r2SCAN gives LiScMg2Sn2 (space group P-4m2) an ε∞ (r2SCAN) of 14.21.
r2SCAN gives TeO2 (space group Fdd2) an ε∞ (r2SCAN) of 4.22. When TeO2 (alpha, tetragonal paratellurite, P41212) is measured, the electronic permittivity is 5.38 (single crystal, along c, 300 K, FT-IR reflectance).
r2SCAN predicts that Na4SrP2 (space group R-3m) has an ε∞ (r2SCAN) of 6.60.
r2SCAN gives stannous monofluorophosphate (space group P1) an ε∞ (r2SCAN) of 2.75.
r2SCAN predicts that ordered Na0.5Li0.5NbO3 (space group R3) has an ε∞ (r2SCAN) of 4.82.
r2SCAN predicts that ordered BiTa0.5Nb0.5O4 (space group C2) has an ε∞ (r2SCAN) of 6.02.
r2SCAN predicts that CdHSI (space group Pmn21) has an ε∞ (r2SCAN) of 5.20.
r2SCAN gives calcium metagermanate wollastonite (space group P-1) an ε∞ (r2SCAN) of 2.95.
r2SCAN predicts that ordered Cd0.5Zn0.5GeO3 (space group P21/c) has an ε∞ (r2SCAN) of 3.72.
r2SCAN gives Cs2LiPS4 (space group Cmc21) an ε∞ (r2SCAN) of 3.48.
r2SCAN predicts that chalcopyrite copper indium disulfide (space group I-42d) has an ε∞ (r2SCAN) of 9.22. In experiments on CuInS2 (I-42d), the electronic permittivity is 6.3 (298 K, from refractive index squared).
r2SCAN predicts that Hg2WO4 (space group C2/c) has an ε∞ (r2SCAN) of 5.66.
r2SCAN gives lithium metaborate (space group I-42d) an ε∞ (r2SCAN) of 2.81.
r2SCAN gives NbSeBr (space group R3m) an ε∞ (r2SCAN) of 11.42.
r2SCAN gives As2Te2S (space group P21/c) an ε∞ (r2SCAN) of 12.30.
r2SCAN gives lead bromide chloride (space group Pnma) an ε∞ (r2SCAN) of 5.22.